Simulation summary

compound  space group  case  functional  remark  result  measured
ordered Cs₀.₅Rb₀.₅LiHgSe₂  Cmm2  -  PBEsol  -  compression modulus 19 GPa  -
Tl₂SnZn₂Te₄  C2/m  on the lattice of Cs2SnZn2Te4  HISS  -  theoretical band gap Eg 1.26 eV  -
Sb₃AlNAs₃  Cm  +1.5% biaxial strain in the (001) plane  PBEsol  -  longest Al–X distance (X = first-shell neighbor) 1.856 Å; out-of-plane strain normal to (001) -1.185 %  -
Sr₂MgPbS₄  P2/m  -  r2SCAN  -  density 4.442 g/cm^3; mean nearest-neighbour (NN) spacing 2.852 Å; a 7.104 Å; unit cell dimension b 4.138 Å; lattice parameter c 7.213 Å; lattice angle β of the conventional cell 109.4 deg  -
V₃Mo  Fm-3m  -  LDA  without LO-TO splitting  highest optical phonon frequency at Γ 293 1/cm  -
Ag₂RuBr₆  Fm-3m  -  r2SCAN  not the ground state  near-Fermi-level density of states (DOS, window half-width ≈ 0.2 eV) 0.428 states/eV per atom; spin polarization near EF -100 %; maximum spin magnetic moment on a single atom 1.369 Bohr magnetons  -
HfZr4  I4/m  -  HSE06  -  lowest q = 0 optical phonon frequency ν_opt (minus sign if imaginary) 86.67 1/cm  -
La₂InSi  P4/mmm  -  PBEsol  -  compression modulus 62 GPa  -
Zr₂Mo₃Ir  R-3m  +4.5% shear strain between [11-20] and [1-100]  PBEsol  -  lowest q = 0 optical phonon frequency ν_opt (minus sign if imaginary) 103.7 1/cm  -
KTaN₂  I-42d  -  PBEsol  -  volume 18.1 Å³ per atom  -
AgMnInTe₃  P1  -  PBEsol  -  volume 31.6 Å³ per atom  -
NaHgSbSe₄  I-4  -  r2SCAN  -  density 4.726 g/cm^3; mean nearest-neighbour (NN) spacing 2.579 Å; a 6.746 Å; lattice parameter c 10.21 Å; ⟨d⟩ from the Se site to its 3 NNs 2.685 Å  -
two-layer pseudowollastonite (CaSiO₃)  -  +2% biaxial strain in the (001) plane  r²SCAN+D4  -  average high-frequency dielectric constant 2.693; isotropically averaged refractive index n(λ → ∞) 1.641  unstrained CaSiO3 (pseudowollastonite, C2/c): refractive index = 1.611 (at 589 nm)
AuCu₂Zn  P4/mmm  -  PBEsol  -  near-Fermi-level density of states (DOS, window half-width ≈ 0.2 eV) 0.307 states/eV per atom; mean carrier speed at the Fermi energy 9.691 10⁵ m/s; Voigt–Reuss–Hill shear modulus 45.32 GPa; modulus of elasticity (Hill average) 124.0 GPa; C11 191.9 GPa; C12 135.7 GPa  -
Hf₂TiRh₉  P-3m1  -  rev-vdW-DF2  -  near-Fermi-level density of states (DOS, window half-width ≈ 0.4 eV) 0.907 states/eV per atom  -
ordered Al₁.₅Ga₀.₅NAs  Amm2  -  PET-OMAD-S (machine-learned potential)  -  ΔHf -0.50 eV atom⁻¹  -
Cs₂K₂ZnP₂  R-3m  -  SevenNet-0 (machine-learned potential)  -  volume 41.5 Å³ per atom  -
KLaIn₂I₆  R3  -  PBEsol  -  compression modulus 11 GPa  -
ZnMoF6  R-3  -  r2SCAN  -  volume 13.1 Å³ per atom  -
pyrochlore In₂Si₂O₇  -  -  PBEsol  -  volume 9.6 Å³ per atom  In2Si2O7 (C2/m): volume = 11.89 Å³/atom (300 K, diffraction)
ordered Sr₃Si₀.₅Ge₀.₅O  Imm2  at 0.5 GPa  revPBE0  -  theoretical band gap Eg 1.28 eV  -
TiWAl  I4mm  -  r2SCAN  -  near-Fermi-level density of states (DOS, window half-width ≈ 0.2 eV) 0.958 states/eV per atom; mean carrier speed at the Fermi energy 2.522 10⁵ m/s; direction-averaged ωp 3.567 eV; unscreened plasma energy in the basal plane 4.128 eV; c-axis unscreened plasma energy 2.023 eV; direction-averaged resistivity scaling figure of merit (ρ0λ) 11.49 10⁻¹⁶ Ω m²  -
NbRu₂Ni  P4/mmm  -  HSE06  -  ΔHf -0.27 eV atom⁻¹  -
Cs₂ZnCl₂Br₂  I4/mmm  on the lattice of Cs2CdCl2Br2  PBEsol  -  lowest q = 0 optical phonon frequency ν_opt (minus sign if imaginary) -99.75 1/cm; average high-frequency dielectric constant 3.116; isotropically averaged refractive index n(λ → ∞) 1.765; Δn (ne − no) -0.056  -
TiMnIrSn  F-43m  -  RPA@r²SCAN  -  ΔHf -0.49 eV atom⁻¹  -
ordered Ta₀.₅Nb₀.₅GeSi  C2/m  -  MACE-MPA-0 (machine-learned potential)  without LO-TO splitting  highest optical phonon frequency at Γ 287 1/cm  -
AuCdCuZn  F-43m  -  PBEsol  -  C44 66.89 GPa; direction-averaged ωp 8.985 eV; direction-averaged resistivity scaling figure of merit (ρ0λ) 8.406 10⁻¹⁶ Ω m²; Poisson's ratio (Voigt–Reuss–Hill average) 0.422  -
PdAuO₂  P6₃/mmc  -  MS2  doubtful: it includes the strain energy of another functional's geometry  ΔHf 0.27 eV atom⁻¹  -
AgSbS  C2/m  at 3 GPa  r2SCAN  -  lowest q = 0 optical phonon frequency ν_opt (minus sign if imaginary) 32.04 1/cm  -
CaO  P6₃/mmc  -  PET-OMat-S (machine-learned potential)  -  volume 14.1 Å³ per atom  CaO (Fm-3m): volume = 13.92 Å³/atom (300 K, diffraction)
VIr₃  Pm-3m  -  r2SCAN  -  volume 13.8 Å³ per atom  volume = 13.85 Å³/atom (diffraction)
Mg₆SeSTe₄  C2/m  -  PET-OMAD-S (machine-learned potential)  without LO-TO splitting  highest optical phonon frequency at Γ 287 1/cm  -